Computed values

Al4PAs2Sb in Pmm2, +2.4% uniaxial strain along [100], other dimensions held
functional: rSCAN
calculated min. direct gap: 1.196 eV

BaAl2HfO6 in R32, #155
functional: HSE06@PBE
calculated min. direct gap: 5.058 eV

Cs2Ge2Cl3Br3 in P-4m2, at 1.5 GPa
functional: PBE
calculated min. direct gap: 0.623 eV

InGa2AlP4 in Pm, #6, +1.5% equibiaxial strain in (010)
functional: HSE06@PBE
calculated min. direct gap: 1.647 eV

ordered In0.5Al0.5N in Pmc2_1, #26
functional: HSE06@PBE
calculated min. direct gap: 2.490 eV
expt.: In0.5Al0.5N (alloy, wurtzite, P63mc): optical gap 2.56 eV (film, sputtered on sapphire, degenerate n-type 10^20-10^21 cm-3, Burstein-Moss shifted)

Ca4PSbO in I4mm, -0.8% biaxial strain in the (001) plane
functional: PBE
calculated min. direct gap: 1.292 eV

w-BN in P6_3mc, #186
functional: LDA
calculated min. direct gap: 8.316 eV
expt.: BN (hexagonal (layered), P63/mmc): smallest direct gap 6.42 eV (film, 300 K, photocurrent excitation spectroscopy)

NaMgAs in P4/nmm, #129
functional: WC
calculated min. direct gap: 0.907 eV

Cd3SeTe2 in Imm2, #44, external pressure of 2 GPa
functional: PBEsol0
calculated min. direct gap: 2.119 eV

monoclinic HfO2 in P2_1/c, #14, -1.5% biaxial strain in (100), no Poisson relaxation
functional: PBEsol
calculated min. direct gap: 4.091 eV
expt.: unstrained HfO2 (monoclinic, P21/c): smallest direct gap 5.61 eV (powder, 300 K, diffuse reflectance)

BaZnAsF in P4/nmm, #129, lattice fixed to that of BaZnPF
functional: revPBE
calculated min. direct gap: 0.427 eV

ordered Ga0.75Al0.25As in P3m1, #156
functional: PBE0@PBE
calculated min. direct gap: 2.043 eV
expt.: Ga0.75Al0.25As (alloy, F-43m): band gap 1.81 eV (film, 300 K, direct, reflectivity)

perovskite-type RbNbO3 in Amm2, #38, uniaxial strain ∥ [001]: -2.4%
functional: AM05
calculated min. direct gap: 2.724 eV

ordered Mg0.5Zn0.5O in R3m, #160, +2% equibiaxial strain in (0001)
functional: HSE06@PBE
calculated min. direct gap: 3.263 eV
expt.: Mg0.5Zn0.5O (alloy, P63mc): band gap 4.5 eV (film)

thortveitite-type In2Ge2O7
functional: HSE06@PBE
calculated min. direct gap: 3.490 eV
expt.: band gap 4.43 eV

Ga3V3N8 in P-6, #174, +1.6% strain along [11-20], no Poisson relaxation
functional: revPBE
remark: doubtful: the gap is so narrow that the bands may be crossed or inverted
calculated min. direct gap: 0.603 eV

CaTiO3 in P4mm, #99, lattice fixed to that of PbTiO3
functional: PBEsol
remark: doubtful
calculated min. direct gap: 2.813 eV
expt.: unstrained CaTiO3 (orthorhombic perovskite, Pnma): smallest direct gap 3.5 eV (Gamma-Gamma, approximate)

CdGa2S4 in Fd-3m, #227, uniaxial strain ∥ [001]: -2.4%
functional: HSE06@PBE
calculated min. direct gap: 2.495 eV
expt.: unstrained CdGa2S4 (I-4): smallest direct gap 3.44 eV (optical absorption)

cubic BaTiO3 in Pm-3m
functional: r²SCAN0
calculated min. direct gap: 4.273 eV
expt.: band gap 3.41 eV (thermal gap from high-temperature equilibrium conductivity (above 600 C), conductivity minimum vs PO2)

ScCu3Se3 in R-3, #148, +1.5% equibiaxial strain in (0001)
functional: r2SCAN
calculated min. direct gap: 1.228 eV

Mg3S2Se in P-3m1
functional: GW (G₀W₀@PBE)
calculated min. direct gap: 4.292 eV

h-ScN in P63/mmc
functional: GW (G₀W₀@PBE)
calculated min. direct gap: 2.223 eV
expt.: ScN (rock-salt, Fm-3m): smallest direct gap 2.1 eV

ZrSnS2Se2 in C2, #5, uniaxial strain ∥ [010]: -3%
functional: PBE0@PBE
calculated min. direct gap: 2.829 eV

LiNbO3-type MgSnO3, -3% strain along [0001], no Poisson relaxation
functional: PBE0@PBE
calculated min. direct gap: 4.990 eV

Cs4NaLiSb2Cl12 in I4/mmm, #139
functional: r2SCAN
calculated min. direct gap: 1.317 eV

HgP2 in P4_32_12, #96
functional: PBEsol
calculated min. direct gap: 1.161 eV

HfZr3O8 in P-4m2
functional: PBEsol0
calculated min. direct gap: 6.478 eV

ScIn2AlN4 in P4mm, #99
functional: PBEsol
calculated min. direct gap: 0.751 eV

HfSiO4 in Cmmm, #65, +1.5% strain along [001], no Poisson relaxation
functional: HSE06@PBE
calculated min. direct gap: 3.702 eV

KLaHf2O6 in Pmm2
functional: PBE
calculated min. direct gap: 3.901 eV

AlB3N3P in Pmm2, #25
functional: PBE+D3(BJ)
calculated min. direct gap: 1.602 eV

fluorite CeO2, -0.5% equibiaxial strain in (001)
functional: PBEsol
calculated min. direct gap: 2.070 eV
expt.: unstrained CeO2 (cubic fluorite, Fm-3m): smallest direct gap 3.27 eV (powder, UV-vis absorption)